{"formula": "monoclinic SrLaFe3O7", "sg": "P21", "xc": "HSE06 hybrid DFT", "calculated band gap [eV]": 4.25}
{"formula": "trigonal BiGaO3", "sg": "P31", "xc": "r2SCAN meta-GGA", "calculated band gap [eV]": 3.78}
{"formula": "orthorhombic GdScUO6", "sg": "Pmmn", "xc": "HSE06 hybrid DFT", "calculated band gap [eV]": 2.95}
{"formula": "monoclinic La2VO5", "sg": "P21/m", "xc": "r2SCAN+U", "calculated band gap [eV]": 1.20}
{"formula": "trigonal Ag2TcBr6", "sg": "P-31m", "xc": "HSE06 hybrid DFT", "calculated band gap [eV]": 1.79}
{"formula": "Sr2Bi3RuO12", "sg": "P-1", "xc": "r2SCAN meta-GGA", "calculated band gap [eV]": 0.29}
{"formula": "monoclinic (CH3F)2(Cl2)", "sg": "P21/c", "xc": "HSE06 hybrid DFT", "calculated band gap [eV]": 4.56}
{"formula": "orthorhombic MnGaB", "sg": "Imma", "xc": "r2SCAN meta-GGA", "calculated band gap [eV]": 0.00}
{"formula": "Y3MnO6", "sg": "C2/m", "xc": "r2SCAN+U", "calculated band gap [eV]": 2.61}
{"formula": "Al2SnAs2", "sg": "Pmn21", "xc": "r2SCAN+rVV10", "calculated band gap [eV]": 0.00}
{"formula": "monoclinic BiPtO4", "sg": "C2/m", "xc": "r2SCAN+rVV10", "calculated band gap [eV]": 0.64}
{"formula": "LiGaAl2As2Se2", "sg": "Pmc21", "xc": "HSE06 hybrid DFT", "calculated band gap [eV]": 2.28}
{"formula": "monoclinic KCr3O8", "sg": "C2/m", "xc": "r2SCAN+U", "calculated band gap [eV]": 1.92}
{"formula": "fcc Ga", "xc": "r2SCAN meta-GGA", "calculated band gap [eV]": 0.00, "measured": "Ga (Cmce): band gap 0 eV (a metal, no gap)"}
{"formula": "monoclinic In2Te3", "sg": "Cc", "xc": "r2SCAN+rVV10", "calculated band gap [eV]": 0.97, "measured": "In2Te3 (F-43m): optical gap 1.03 eV (an indirect gap, from a Tauc plot, at an unstated temperature, by spectroscopic ellipsometry, on a polished bulk sample)"}
{"formula": "cubic PrPtPb", "sg": "F-43m", "xc": "r2SCAN meta-GGA", "remark": "4f levels left out", "calculated band gap [eV]": 0.00}
{"formula": "monoclinic VWSiO5", "sg": "C2/c", "xc": "HSE06 hybrid DFT", "calculated band gap [eV]": 1.06}
{"formula": "monoclinic NiTi2Te5", "sg": "Pm", "xc": "r2SCAN+rVV10", "calculated band gap [eV]": 0.00}
{"formula": "tetragonal K3Li2Ti2F11", "sg": "P4mm", "xc": "r2SCAN+U", "calculated band gap [eV]": 1.71}
{"formula": "monoclinic ScMg3TiSb4", "sg": "C2/c", "case": "no spin", "xc": "r2SCAN+rVV10", "calculated band gap [eV]": 0.00}
{"formula": "cubic ZrAuAl", "sg": "F-43m", "xc": "HSE06 hybrid DFT", "calculated band gap [eV]": 0.86}
{"formula": "monoclinic BaCu3PSe5", "sg": "P21/m", "xc": "r2SCAN meta-GGA", "calculated band gap [eV]": 0.46}
{"formula": "orthorhombic Sc7Si3", "sg": "Pnma", "xc": "r2SCAN meta-GGA", "calculated band gap [eV]": 0.00}
{"formula": "triclinic TlCd3O(OH)4F3", "sg": "P1", "xc": "HSE06 hybrid DFT", "calculated band gap [eV]": 2.70}